DFT results

We ran PBEsol on Cd3Zn4SSe6 (space group Cm) and found that its cell volume per atom is 24 A^3/atom.
We ran MACE-MPA-0 (machine-learned potential) on BaSrLaRuO₆ (space group F-43m) (remark: not the ground state) and found that its lowest optical phonon frequency at Γ (imaginary shown as negative) is -151.3 cm^-1.
We ran rVV10 on NpPt₂Ge₂ (space group I4/mmm) (remark: not the ground state; doubtful: it relaxed to a cell whose proportions differ from the given one's by over 8%) and found that its magnetic moment per atom is 0.8 Bohr magnetons per atom.
When PtCuAl (space group Imma) (under 10 GPa) is calculated with PET-OMat-S (machine-learned potential), the cell volume per atom is 13 A^3/atom.
When Al4B2N2As3P (space group P1) (at 15 GPa) is calculated with HSE06, the cell volume per atom is 13 A^3/atom.
We ran BEEF-vdW on PtZrVTe6 (space group Cm) and found that its magnetic moment per atom is 0.2 Bohr magnetons per atom.
When TaSn2SSe5 (space group P3m1) is calculated with rev-vdW-DF2, the cell volume per atom is 24 A^3/atom.
We ran PET-MAD-S 1.6 (machine-learned potential) on Hf₇AlN₂ (space group Fm-3m) (keeping the Ti₇AlN₂ lattice) and found that its vL (polycrystal) is 5.783 km s⁻¹, its polycrystalline shear wave velocity is 2.916 km s⁻¹ and its ΘD (elastic) is 402.3 K.
When Nb₂Sn₃S₃Se₇ (space group P3m1) is calculated with r2SCAN+rVV10, the cell volume per atom is 24 A^3/atom.
We ran EV93 on Ba₃In₂O₅Se (space group P4/mmm) (remark: doubtful) and found that its mean electronic dielectric constant ε∞ is 5.008 and its static refractive index n(0) averaged over directions is 2.238.
We ran SevenNet-l3i5 (machine-learned potential) on Ti2FeRuCo2Al2 (space group P-4m2) and found that its G_Hill is 65.22 GPa, its Young's modulus (Voigt–Reuss–Hill average) is 177.3 GPa, its stiffness matrix element C11 is 302.7 GPa, its stiffness matrix element C12 is 152.4 GPa, its stiffness matrix element C13 is 172.7 GPa and its stiffness matrix element C33 is 289.5 GPa.
When Au₄Hf₂Se₅S (space group Pm) is calculated with TASK (remark: doubtful), the extinction coefficient k at 589 nm is 0.640.
We ran SevenNet-l3i5 (machine-learned potential) on HfZrCo2Pd2Zn2 (space group P-4m2) and found that its heat of formation is -0.5 eV/atom.
We ran PET-MAD-S 1.6 (machine-learned potential) on CaIn₂Pb (space group P4/mmm) and found that its stiffness matrix element C44 is 19.34 GPa, its Hill-averaged Poisson ratio is 0.310, its vL (polycrystal) is 2.933 km s⁻¹, its polycrystalline shear wave velocity is 1.539 km s⁻¹ and its ΘD (elastic) is 170.6 K.
We ran PBEsol on CsNa₂TaSe₃S (space group Cm) and found that its heat of formation is -1.0 eV/atom.
When CdSc2O4 (space group Fd-3m) (at 4 GPa) is calculated with HSE06, the lattice constant a is 8.945 Å, the ρ_calc is 4.943 g/cm³, the ⟨dNN⟩ is 2.117 Å and the mean bond length between the Sc site and its 6 nearest neighbours is 2.108 Å.
When MgZn2Te3 (space group Cm) is calculated with r2SCAN, the energy relative to the Cc ordering is 4.182 meV per atom.
When TiBi₂FeO₆ (space group R-3) is calculated with LDA+U, the largest on-site spin moment is 3.587 Bohr magnetons.
When Ba₂MnNiAs₂N (space group P1) (120-degree spiral spin configuration) is calculated with PBEsol, the magnetic moment per atom is 0.0 Bohr magnetons per atom.
When NbCl4 (space group C2/m) is calculated with r2SCAN+rVV10, the theoretical bandgap energy is 1.2 eV.
We ran AM05 on Cd2SnSSe2 (space group P-3m1) and found that its heat of formation is -0.5 eV/atom.
When Cd₂Zn₄SSe₅ (space group Cm) is calculated with r2SCAN, the cell volume per atom is 24 A^3/atom.
When SnPtSe₄ (space group Imma) is calculated with SCAN, the heat of formation is -0.4 eV/atom.
We ran r2SCAN on plumbous oxide (space group Pm-3m) and found that its cell volume per atom is 16 A^3/atom. Experiment gives PbO (P4/nmm) a volume of 19.68 Å³/atom (77 K, diffraction).